DFT results

formula & space group & case & method & average volume per atom [A^3/atom] & measured \\
\hline
Fe$_{6}$Co$_{3}$SiGe$_{2}$ & C2/m, monoclinic & - & r2SCAN meta-GGA & 11.9 & - \\
akimotoite (MgSiO$_{3}$) & - & - & HSE06 hybrid DFT & 8.7 & volume = 8.75 Å³/atom (diffraction) \\
Be$_{2}$Hg$_{2}$STe$_{3}$ & Pmm2, orthorhombic & -2% biaxial strain in the (001) plane & PET-OMAD-S+D3(BJ) (machine-learned potential) & 24.2 & - \\
NaLiMgSe$_{2}$ & P3m1, trigonal & - & r2SCAN meta-GGA & 22.2 & - \\
Pt$_{2}$SSe$_{3}$ & Cm, monoclinic & at 2 GPa & HSE06+D3(BJ) & 18.0 & - \\
stannite-type Cu2HgSnTe4 & - & - & optPBE-vdW & 31.8 & - \\
SrPtNi & Imma, orthorhombic & - & r2SCAN meta-GGA & 18.3 & - \\
MgRh$_{2}$Si & Fm$\bar{3}$m, cubic & - & r2SCAN meta-GGA & 13.2 & - \\